Task: estimate the r2SCAN result for the (0001) surface of trigonal Cs<sub>3</sub>BiV<sub>2</sub>O<sub>8</sub> [#164] (remark: may be polar).
Answer: surface energy 0.56 J/m2

Task: estimate the r2SCAN result for monoclinic silver metaphosphate [#15].
Answer: bulk modulus K 51 GPa

Task: estimate the r2SCAN result for monoclinic Y<sub>12</sub>Bi<sub>3</sub>RhSe<sub>8</sub> [#12].
Answer: mean atomic volume 26.0 Å³ per atom

Q: What does HSE06 give for rhombohedral Rb<sub>2</sub>SrTaO<sub>3</sub>F<sub>3</sub> [#160]?
A: The calculated smallest direct band-gap energy E<sub>g</sub>,dir is 6.33 eV.

Task: estimate the HSE06 result for Li6VO5Cl [F-43m].
Answer: calculated band gap 5.02 eV

Q: What does r2SCAN give for the (10-11) surface of rhombohedral TaNb<sub>4</sub>S<sub>4</sub> [#160]?
A: The r2SCAN molecular adsorption energy of H<sub>2</sub> is -0.47 eV.

Q: What does r2SCAN give for orthorhombic La<sub>31</sub>InO<sub>32</sub>Se<sub>8</sub>S<sub>16</sub> [#35]?
A: The density ρ is 5.62 g/cc, the energy above the convex hull of competing phases is 16 meV/atom and the crystal binding energy relative to isolated atoms is 6.29 eV atom⁻¹.

Task: estimate the r2SCAN result for rhombohedral Y<sub>3</sub>InAs<sub>2</sub>Te<sub>2</sub> [#166].
Answer: rigidity modulus 36 GPa and Young's modulus 86 GPa

Task: estimate the HSE06 result for orthorhombic TbHoIn<sub>2</sub>O<sub>6</sub> [#26] (remark: 4f levels left out).
Answer: calculated smallest direct band-gap energy E<sub>g</sub>,dir 4.23 eV and calculated energy gap including spin-orbit interaction 4.23 eV

Task: estimate the r²SCAN+rVV10 result for the (2-1-13) surface of Sn8TeS7 [R3] (remark: perhaps lowered by a distortion).
Answer: surface energy 0.38 J/m2

Q: What does r2SCAN give for the (10-12) surface of trigonal Hf<sub>3</sub>Pd<sub>2</sub>CuInSn<sub>2</sub> [#156] (remark: may be polar)?
A: The surface energy is 1.77 J/m2.

Task: estimate the PBEsol result for tetragonal Zr<sub>2</sub>Hg<sub>3</sub> [#139].
Answer: bulk modulus K 108 GPa

Q: What does r2SCAN give for rhombohedral LaHfN<sub>2</sub> [#166]?
A: The magnetization M is 0.00 μB/atom.

Q: What does r²SCAN+rVV10 give for rhombohedral MgGaS<sub>2</sub>Cl [#160]?
A: The ΔH<sub>f</sub> is -1.42 eV atom⁻¹.

Task: estimate the HSE06 result for tetragonal Ra<sub>2</sub>SnO<sub>4</sub> [#139].
Answer: calculated band gap 3.89 eV

Task: estimate the G0W0@r²SCAN (with r²SCAN's spin-orbit coupling added) result for CsRb2VSe3S [Pnma].
Answer: calculated smallest direct gap from G0W0 with spin-orbit coupling 2.94 eV and calculated G0W0+SOC direct–fundamental gap difference 0.00 eV

Q: What does r2SCAN give for tetragonal CaFeSb<sub>2</sub> [#129]?
A: The largest atom-resolved magnetic moment is 2.99 μ_B, the saturation magnetic polarisation J<sub>s</sub> is 0.00 T, the magnitude of the spin polarization at the Fermi level is 0.00 % and the ferromagnetic stabilization energy relative to the lowest competing magnetic order is -250.3 meV per magnetic atom.

Q: What does r2SCAN give for the (0 0 1) surface of monoclinic NaCaPr<sub>6</sub>Ni<sub>16</sub>In<sub>16</sub> [#12] (remark: on the NaCa side of (001), C next to In, Ni and Pr, O to Ca, In and Na)?
A: The r2SCAN final-state (FS) energy of CO split into neighbouring adsorbates is -1.46 eV.

Q: What does r2SCAN give for orthorhombic NiAl<sub>3</sub>Si<sub>2</sub>O<sub>10</sub> [#34]?
A: The bulk modulus K is 150 GPa.

Task: estimate the r2SCAN result for VRh6Zn5 [Cmmm].
Answer: magnetization M 0.00 μB/atom

Q: What does r2SCAN give for the (110) surface of Na7Be8MnSiO4(AsO4)7 [I-4] (remark: may be polar)?
A: The surface energy is 1.18 J/m2.

Q: What does r2SCAN give for monoclinic TaWCN [#8]?
A: The calculated band gap is 0.00 eV.

Q: What does r²SCAN+U give for trigonal CsMo(SO<sub>4</sub>)<sub>2</sub> [#147]?
A: The bulk modulus K is 27 GPa.

Q: What does r2SCAN give for monoclinic CaY<sub>2</sub>ThC<sub>5</sub> [#10]?
A: The mean atomic volume is 16.8 Å³ per atom.

Task: estimate the r²SCAN+U result for orthorhombic Mg<sub>2</sub>Ni<sub>2</sub>Ta<sub>2</sub>O<sub>9</sub> [#60].
Answer: rigidity modulus 82 GPa and Young's modulus 211 GPa

Task: estimate the r2SCAN result for orthorhombic Mn<sub>3</sub>FeNiBi<sub>2</sub> [#46].
Answer: mean atomic volume 18.7 Å³ per atom

Q: What does r2SCAN give for triclinic Na<sub>3</sub>Ru<sub>4</sub>O<sub>12</sub> [#1]?
A: The calculated smallest direct band-gap energy E<sub>g</sub>,dir is 0.17 eV.

Task: estimate the the study of a defect (r²SCAN, against HSE06's band edges, with one trapped carrier's self-interaction removed) result for a N<sub>O</sub> center in hexagonal Cu<sub>3</sub>Sc<sub>2</sub>GaO<sub>6</sub> [#193].
Answer: ΔH<sub>f</sub> of the defect at E<sub>F</sub> = E<sub>VBM</sub> + E<sub>g</sub>/2 in its most favorable growth limit 2.98 eV

Task: estimate the r2SCAN result for cubic CoV<sub>2</sub>O<sub>4</sub> [#227].
Answer: largest atom-resolved magnetic moment 2.35 μ_B, saturation magnetic polarisation J<sub>s</sub> 0.16 T, magnitude of the spin polarization at the Fermi level 100 % and ferromagnetic stabilization energy relative to the lowest competing magnetic order -105 meV per magnetic atom
As measured, it has an ordered moment of 3.05 μB (spinel, ferrimagnetic, for Co, 5 K, neutron diffraction) and a saturation moment per atom of 0.171 μB (spinel, 4 K).

Q: What does r²SCAN+rVV10 give for tetragonal Cd<sub>10</sub>P<sub>2</sub>O<sub>4</sub>S<sub>9</sub>F<sub>4</sub> [#82]?
A: The magnetization M is 0.00 μB/atom.

Task: estimate the PBEsol result for cubic Pd<sub>6</sub>Ga<sub>2</sub>B [#225].
Answer: magnetization M 0.00 μB/atom

Task: estimate the r2SCAN result for orthorhombic Ta<sub>3</sub>VNi<sub>2</sub> [#42].
Answer: density ρ 13.24 g/cc, energy above the convex hull of competing phases 61 meV/atom, crystal binding energy relative to isolated atoms 6.49 eV atom⁻¹ and total density of states (TDOS) at E<sub>F</sub> 0.95 per eV per atom